Computed values

[r2SCAN] RuCo3Ni2 in Pmmm, (110) surface, 8.1 Å film: density of states within about 0.2 eV of the Fermi level = 0.999 states/eV per atom, spin polarisation near the Fermi level = -47.53 %, largest spin moment on one atom = 2.001 μB
[HSEsol] CrCl3, sheet: ionization energy = 8.34 eV
[PBE+D3] 2H-SnS₂ in P3̄m1: volume = 23.3 Å³/atom
[PBE] wurtzite CuCl in P6₃mc, (112̄0)-oriented surface, 7.7 Å film: surface energy = 0.00 J/m2
[PET-OMat-S (machine-learned potential)] AlN in F-43m, (110) surface, 4.6 Å film: surface energy = 2.35 J/m2
[AM05] monoclinic ZnMgO₂ in Cm, neutral vacant Zn site (site 1 of 4), 32-atom cell: computed widest gap near the Fermi level = 2.060 eV, computed gap between filled and empty levels = 0.000 eV; vs measured: Mg0.5Zn0.5O (alloy): band gap 4.5 eV (film, metastable solid solution)
[LDA] rhombohedral FeNaO₂ in R3̄m, (112̄0)-oriented surface, 8.6 Å film: surface energy = 1.41 J/m2
[PBE] monoclinic VHfS₄ in P2/m, two-dimensional structure, 2 layers: net magnetic moment = 0.17 μB/atom
[HSE06@PBE] orthorhombic AlGaAsP in I2₁2₁2₁: computed band gap = 2.03 eV
[LDA] orthorhombic Ti₂SeS in Pmm2, P at the S position, under +1.2% of biaxial strain in the (010) plane ({11-20} on the underlying hexagonal axes), 1 in 8: lattice constant a = 3.243 Å, lattice constant b = 3.284 Å, lattice constant c = 5.748 Å, mean distance from the doped site to its 6 nearest neighbours = 2.468 Å, change in volume per atom = 0.227 %
[revPBE] monoclinic GeSiN₂O in P2₁, (100)-oriented surface, 14.5 Å film: electron affinity = 3.64 eV
[HSEsol] monoclinic Cu₂GeS₃, (010)-oriented surface, 16.7 Å film: computed smallest direct gap = 1.476 eV; vs measured: bulk Cu2GeS3 (Cc): band gap 1.65 eV (powder, 295 K, quantum-efficiency edge)